Q: What does r2SCAN give for HfNb$_5$Pd$_2$ in Immm, orthorhombic (+2% biaxial strain in the (100) plane, other dimensions held)?
A: The calculated E$_{gap}$ is 0.00 eV.

Task: estimate the HISS result for MgCoGa in I4mm, tetragonal.
Answer: calculated E$_{gap}$ 0.00 eV

Task: estimate the HSE06 result for Hf$_3$Mn$_2$In in Cmmm, orthorhombic.
Answer: calculated E$_{gap}$ 0.00 eV

Task: estimate the WC result for La2S2Se in Immm.
Answer: calculated E$_{gap}$ 2.02 eV

Task: estimate the BLYP result for ScInN2 in C2/m (+2.4% uniaxial strain along [001]).
Answer: calculated E$_{gap}$ 1.42 eV

Q: What does HSE06 give for Ag2HgGeSe2Te2 in Fmm2 (-3% uniaxial strain along [100])?
A: The calculated E$_{gap}$ is 0.22 eV.

Q: What does HSE06 give for Heusler FeCo2Ge in Fm-3m (+0.8% uniaxial strain along [111])?
A: The calculated E$_{gap}$ is 0.00 eV.

Q: What does r2SCAN give for YCo$_4$Ga in F$\bar{4}$3m, cubic (-2% uniaxial strain along [001])?
A: The calculated E$_{gap}$ is 0.00 eV.

Q: What does rSCAN give for Si in Ia-3?
A: The calculated E$_{gap}$ is 0.00 eV.
In the lab, it shows a band gap of 0.03 eV (far-infrared transmission).

Task: estimate the r2SCAN result for Ag$_2$HgGeTe$_4$ in I$\bar{4}$2m, tetragonal (+1% biaxial strain in the (100) plane).
Answer: calculated E$_{gap}$ 0.00 eV

Task: estimate the N12-SX result for Zn$_2$Ge$_2$P$_3$Bi in C2, monoclinic.
Answer: calculated E$_{gap}$ 1.37 eV

Task: estimate the HSE06 result for K4OBr2 in I4/mmm.
Answer: calculated E$_{gap}$ 2.19 eV

Q: What does M06-2X give for ZnHgS$_2$ in Pmn2$_1$, orthorhombic (+1.5% biaxial strain in the (001) plane)?
A: The calculated E$_{gap}$ is 3.91 eV.

Q: What does HSE06+D3 give for ZrAs$_2$O$_6$F$_2$ in P$\bar{3}$m1, trigonal (at 6 GPa)?
A: The calculated E$_{gap}$ is 5.68 eV.

Task: estimate the HSE06 result for V$_2$CrS$_6$ in P$\bar{3}$1m, trigonal.
Answer: calculated E$_{gap}$ 0.00 eV

Q: What does HSE06 give for V$_2$Rh$_3$ in Immm, orthorhombic?
A: The calculated E$_{gap}$ is 0.00 eV.